Simulation summary

orthorhombic KICl<sub>2</sub> in Amm2 | r²SCAN | volume per atom 39 Å^3/atom; vs observed: KICl2 (P21/c): volume = 33.47 Å³/atom (diffraction)
hexagonal CuK<sub>5</sub>As<sub>2</sub> in P6<sub>3</sub>/mmc | r2SCAN+rVV10 | volume per atom 33 Å^3/atom; vs observed: volume = 29.38 Å³/atom (diffraction)
orthorhombic Si in C222<sub>1</sub>, without spin polarization | GGA-PBE | volume per atom 18 Å^3/atom; vs observed: Si (Fd-3m): volume = 20.02 Å³/atom (diffraction)
Li3VO4 in I-42m | r²SCAN | volume per atom 10 Å^3/atom; vs observed: Li3VO4 (Pmn21): volume = 10.65 Å³/atom (diffraction)
Ni3Bi2S2 in Pmma | r²SCAN | volume per atom 19 Å^3/atom; vs observed: Ni3Bi2S2 (C2/m): volume = 18.28 Å³/atom (diffraction)
monoclinic Sn<sub>3</sub>InAuCs<sub>4</sub> in Cc | GGA-PBE | volume per atom 45 Å^3/atom
tetragonal Li<sub>2</sub>RbPS<sub>4</sub> in I-42m | HSEsol | volume per atom 22 Å^3/atom
rhombohedral SnCsCl<sub>3</sub> in R-3 | GGA-PBE | volume per atom 43 Å^3/atom; vs observed: SnCsCl3 (Pm-3m): volume = 33.35 Å³/atom (diffraction)
Sc3Ni20B6 in Fm-3m | r²SCAN | volume per atom 10 Å^3/atom
orthorhombic CdY in Cmcm | r²SCAN | volume per atom 27 Å^3/atom; vs observed: CdY (Pm-3m): volume = 25.72 Å³/atom (diffraction)
K2GeBr6 in Fm-3m | HSE06+D3 | volume per atom 29 Å^3/atom
Ac2Au2In in P4/mbm | r²SCAN | volume per atom 29 Å^3/atom
hexagonal Ni<sub>9</sub>Fe<sub>3</sub>Li<sub>2</sub>P<sub>7</sub> in P-6 | GGA-PBEsol | volume per atom 11 Å^3/atom
orthorhombic FeSCl in Pca2<sub>1</sub> | r2SCAN+rVV10 | volume per atom 23 Å^3/atom
triclinic RuBr<sub>2</sub>Cl<sub>6</sub> in P-1 | r2SCAN+rVV10 | volume per atom 27 Å^3/atom
TiRhBe4 in Cmmm | r²SCAN | volume per atom 11 Å^3/atom
monoclinic CuAgGeTe<sub>3</sub> in Cc | r2SCAN+rVV10 | volume per atom 28 Å^3/atom
LiSrBi in Pnma | GGA-PBE | volume per atom 29 Å^3/atom
tetragonal W<sub>2</sub>LaKO<sub>8</sub> in I-4 | HSE | volume per atom 15 Å^3/atom
Sr2FeO3F in P4/nmm | GGA-PBE | volume per atom 14 Å^3/atom; vs observed: volume = 14.05 Å³/atom (293 K, diffraction)
NbSiSeBr7 in C2 | r2SCAN+rVV10 | volume per atom 31 Å^3/atom
P4S16 in P-1 | r2SCAN+D4 | volume per atom 27 Å^3/atom
orthorhombic Fe<sub>9</sub>Si in Cmmm | GGA-PBE | volume per atom 11 Å^3/atom
orthorhombic SnBrCl in Pnma | HSEsol | volume per atom 27 Å^3/atom
orthorhombic CrGd<sub>2</sub>NaS<sub>5</sub> in Cmcm | GGA-PBE | volume per atom 22 Å^3/atom
Y4MnS7 in #8 | r²SCAN | volume per atom 22 Å^3/atom
orthorhombic TaIrO<sub>4</sub> in Imma | r²SCAN | volume per atom 11 Å^3/atom
orthorhombic FeZrSb in Pnma | GGA-PBE | volume per atom 18 Å^3/atom
monoclinic RuCrSb<sub>4</sub> in P2/m | r2SCAN+rVV10 | volume per atom 22 Å^3/atom
LaYSnI2 in P2/m | r²SCAN | volume per atom 40 Å^3/atom
tetragonal Mo<sub>2</sub>MnO<sub>4</sub> in I4<sub>1</sub>/amd | r2SCAN+U | volume per atom 13 Å^3/atom
trigonal FeLiO<sub>2</sub> in P-31m | r2SCAN+U | volume per atom 9 Å^3/atom